Calculated properties

compound	symmetry	system	measured	functional	remark	result
zinc-blende GaP	F-43m	Ge substituting for Ga, 6.25% Ge	undoped GaP (F-43m): band gap 2.26 eV (300 K)	DFT (r2SCAN)	-	calculated width of the largest electronic gap close to EF 1.450 eV; calculated energy gap between occupied and unoccupied states 0.000 eV
orthorhombic GeS	-	-	band gap 1.77 eV (298 K)	rev-vdW-DF2	-	calculated VBM–CBM gap 1.09 eV
Ge1 Ir1 Ni1 Si1	Pmm2	-	-	SevenNet-0 (machine-learned potential)	-	mean atomic volume 13.8 A^3/atom
Ba-Sr-Bi compound BaSrBi	Imm2	(100)-oriented surface, 10.3 Å slab	-	DFT-PBEsol	-	mean nearest-neighbour distance 3.424 angstrom; vertical distance between the film's topmost and bottommost nuclei 9.165 angstrom; separation of the closest pair of atoms 3.242 angstrom
Ge7Si3	Cm	neutral Ge-on-Si antisite (site 3 of 3), 30-atom cell, Si-rich	-	DFT-PBEsol	-	formation energy E_f -0.08 eV
NaI	Fm-3m	-	band gap 5.86 eV	GW (G0W0 from PBE)	-	calculated VBM–CBM gap 5.78 eV
Ge3 Si1	Imm2	neutral Ge vacancy (VGe) (next to 4 Ge), Ge-rich environment, 32 atoms per supercell	-	SCAN	doubtful: it includes the strain energy of another functional's geometry	formation energy E_f 2.54 eV
Ge1 Hf2 O8 Si1	C2	-	-	DFT-PBEsol	-	calculated VBM–CBM gap 4.66 eV
orthorhombic PtSi	-	As substituting for Si (AsSi), 1 of 16 replaced	-	DFT-PBEsol	-	a 5.594 angstrom; lattice constant b 3.632 angstrom; unit-cell edge length c 5.923 angstrom; doped-site bond distance d_avg, averaged over the 8 nearest neighbours 2.679 angstrom; lattice volume change on a per-atom basis 1.052 %
kieserite-type MgH2SeO5	-	Te substituting for Se (TeSe), 1 of 4 replaced	-	PET-MAD-S 1.6+D3(BJ) (machine-learned potential)	-	substitution energy E_sub 0.20 eV
gallium telluride (Ga2Te5)	I4/m	neutral Ga vacancy (VGa), Te-rich environment, 28 atoms per supercell	-	PBEsol+D3	doubtful: it includes the strain energy of another functional's geometry	formation energy E_f 2.44 eV
AuGe2	-	(311) film, about 8 Å thick, with In for the outermost Ge	-	DFT-PBEsol	-	electron work function 4.25 eV
manganese tungsten silicide (MnWSi2)	Amm2	(010)-oriented surface, 6.0 Å slab	-	PET-OMat-S (machine-learned potential)	-	surface energy per unit area 2.21 J m-2
pyrite-type PtSb2	-	(001)-oriented surface, 6.5 Å slab	-	DFT-PBEsol	-	surface energy per unit area 0.88 J m-2
Ag3 Na1 S1 Sb4 Se7	R3m	-	-	DFT-PBEsol	-	formation energy -0.28 eV per atom
moganite (SiO2)	-	(001)-oriented surface, 13.7 Å slab	SiO2 (phase not stated): electron affinity 0.9 eV	DFT-PBEsol	-	electron affinity (EA) 4.78 eV
tantalum vanadium carbide (TaVC2)	P4/mmm	(110)-oriented surface, 6.5 Å slab	-	DFT (r2SCAN)	-	electronic density of states near the Fermi level (within about 0.2 eV) 0.603 states/eV per atom
Ru-Cu-Al compound RuCuAl4	R-3m	-	-	DFT-PBEsol	-	a 4.080 angstrom; unit-cell edge length c 20.27 angstrom
zinc telluride (ZnTe)	-	(110)-oriented surface, 15.0 Å slab	ionisation energy 5.76 eV ((110) face)	HSE06@PBE	-	VBM depth below vacuum 5.61 eV
Cd4 Se1 Te3	P-43m	P substituting for Se (PSe), 1 of 4 replaced	-	DFT-PBEsol	-	a 6.368 angstrom; doped-site bond distance d_avg, averaged over the 4 nearest neighbours 2.494 angstrom; lattice volume change on a per-atom basis -1.095 %
AuCuSn2	-	(010) film, about 11 Å thick ({0001} on the underlying hexagonal axes), with In for the outermost Sn	-	DFT (r2SCAN)	-	calculated VBM–CBM gap 0.00 eV
Mn1 P1 Te3	-	two-dimensional (2D) nanosheet	-	HSEsol	-	largest single-site spin moment (m_max) 4.359 Bohr magnetons
Cd2 Hg1 S1 Te2	Imm2	-	-	SCAN	doubtful: the gap is so narrow that the bands may be inverted	harmonic average of the effective mass of holes over crystal directions 0.076 m_e
In2CS	P3m1	(11-20) surface, 3.8 Å film	-	PET-MAD-S 1.6 (machine-learned potential)	-	surface energy per unit area 0.68 J m-2
hexagonal GeO2	-	(0001)-oriented surface, 11.6 Å slab	-	PBE+D3(BJ)	-	electron affinity (EA) 4.73 eV
Ru-Al compound RuAl2	I4/mmm	(100)-oriented surface, 4.7 Å slab	-	TPSS	-	electron work function 4.27 eV
Bi1 Fe1 Sb1 Te4	R3m	two-dimensional (2D) nanosheet, 2-layer slab	-	rev-vdW-DF2	-	net magnetic moment μ 0.55 μB per atom
2H-WSSe	P63mc	sheet, 3 layers	WSSe (P3m1): optical gap 1.89 eV (film, 1 layer, 4 K, reflectance contrast and photoluminescence)	HSE06@PBE	-	calculated VBM–CBM gap 0.87 eV
magnesium zinc oxide (Mg5ZnO6)	C2/m	(100)-oriented surface, 19.0 Å slab	-	rigid-ion Morse (force field)	-	surface energy per unit area 1.10 J m-2
titanium tantalum germanide (TiTaGe2)	Amm2	(010)-oriented surface, 4.5 Å slab	-	DFT-PBE	-	electronic density of states near the Fermi level (within about 0.2 eV) 1.054 states/eV per atom
In3AsSb2	P3m1	neutral In-on-As antisite, 24-atom cell, from the pure elements	-	DFT-PBEsol	-	formation energy E_f 1.46 eV
Hf1 S1 Te1	-	Bi substituting for Te (BiTe) in a sheet, with 8.33% bismuth	-	RPBE	-	electronic density of states near the Fermi level (within about 0.4 eV) 0.248 states/eV per atom